Simulation summary

Q: What does PBE+D3(BJ) give for a sheet of MoSeTe (space group P63mc) (number of layers: 3) (remark: doubtful)?
A: The electron affinity is 5.3 eV.

Task: estimate the LAK result for the boron nitride(110) surface (space group F-43m) (7.6 Å slab).
Answer: electron affinity 3.5 eV
In the lab, BN (cubic, F-43m) shows an electron affinity of -0.3 eV.

Q: What does PW91 give for the germanium-IV(110) surface (H-passivated thin film, t = 7.5 Å)?
A: The electron affinity is 4.0 eV.

Q: What does rSCAN give for a sheet of Mg4I5Br3 (space group Cm) (layer number N = 1)?
A: The electron affinity is 2.5 eV.

Q: What does PBE give for the PdTeSe(11-20) surface (space group P3m1) (4.0 Å slab)?
A: The electron affinity is 4.1 eV.

Task: estimate the r2SCAN+rVV10 result for the In3P2Sb(100) surface (space group Imm2) (8.7 Å slab).
Answer: electron affinity 3.9 eV

Q: What does PBE give for the zincblende gallium phosphide(110) surface (space group F-43m) (17.3 Å slab)?
A: The electron affinity is 4.2 eV.
In experiments on it, the electron affinity is 3.74 eV ((110) face, photoemission ionisation energy less the band gap).

Task: estimate the PBE result for a sheet of Bi3SbTe6.
Answer: electron affinity 4.5 eV

Q: What does PBEsol give for the CdHgSTe(11-20) surface (space group R3m) (8.7 Å slab)?
A: The electron affinity is 4.5 eV.

Q: What does AM05 give for the (100) surface of CuNbO3 (space group C2/m) (10.2 Å film)?
A: The electron affinity is 4.2 eV.

Task: estimate the PBE result for the (10-10) surface of 4H-SiC (space group P63mc) (8.0 Å film, hydrogen-capped).
Answer: electron affinity 2.3 eV

Q: What does PBEsol+D3(BJ) give for the K4SeTe(11-20) surface (space group R-3m) (11.1 Å slab)?
A: The electron affinity is 1.9 eV.

Q: What does r2SCAN+D3(BJ)-ATM give for the (110) facet of carobbiite (potassium fluoride) (3.8 Å slab)?
A: The electron affinity is 0.5 eV.

Task: estimate the HSE06 result for the (11-20) surface of Zn4S3Se (space group P3m1) (5.7 Å film).
Answer: electron affinity 3.0 eV

Q: What does PBE give for a sheet of As2SeS2?
A: The electron affinity is 3.7 eV.

Q: What does PBEsol+D3(BJ) give for the bismuth selenochloride(010) surface (space group Pnma) (6.2 Å slab)?
A: The electron affinity is 4.0 eV.

Task: estimate the HSE06 result for a (001) film of TiO2 (about 9 Å thick).
Answer: electron affinity 3.4 eV

Task: estimate the PBE result for the chalcopyrite copper aluminum disulfide(110) surface (3.8 Å slab).
Answer: electron affinity 3.3 eV

Q: What does PBEsol give for the monoclinic zirconium dioxide(001) surface (space group P21/c) (5.3 Å slab)?
A: The electron affinity is 3.2 eV.
As measured, ZrO2 (phase not stated) has an electron affinity of 2.4 eV.

Q: What does PBE give for the In4GaSb5(100) surface (space group I-4m2) (4.6 Å slab)?
A: The electron affinity is 4.0 eV.

Q: What does LDA give for the α-quartz germania(0001) surface (space group P3221) (7.7 Å slab)?
A: The electron affinity is 6.0 eV.

Task: estimate the HSE06@PBE result for the barium tungstate(110) surface (space group I41/amd) (11.3 Å slab).
Answer: electron affinity 2.2 eV

Q: What does PBE+D3(BJ) give for a sheet of YSbI6 (space group R3) (number of layers: 2)?
A: The electron affinity is 3.5 eV.

Q: What does PBEsol give for the InGa2P3(100) surface (space group I-4m2) (7.9 Å slab)?
A: The electron affinity is 4.2 eV.